DFT results

| compound | space group | system | measured | method | remark | result |
|---|---|---|---|---|---|---|
| BaAg₂TiF₈ | No. 10 | vanadium incorporated on the Ti sublattice, 1 in every 4 substituted | - | DFT-PBEsol | doubtful | calculated widest gap near the Fermi level 0.783 eV |
| SnTiO₃ | No. 2 | point defect Ga_{Sn}, 1 in every 6 substituted | undoped SnTiO3 (R-3): band gap 1.82 eV (powder, diffuse reflectance) | DFT-HSE06 | - | calculated widest gap near the Fermi level 1.856 eV; calculated gap between filled and empty levels 1.856 eV; net spin moment of the cell 1 μB; largest spin moment on one atom 0.161 μB |